Task: estimate the an estimate of Ce³⁺'s light (PBEsol ΔSCF and a learned potential's force constants) result for olivine-type Ca$_{2}$SiSe$_{4}$.
Answer: estimated Stokes shift of Ce³⁺ 0.41 eV and estimated width of each of Ce³⁺'s two emission bands at 300 K 245 meV

Task: estimate the r²SCAN result for BeGa$_{2}$SiN$_{4}$(110) surface in Pc (remark: may be polar).
Answer: surface energy 1.98 J/m2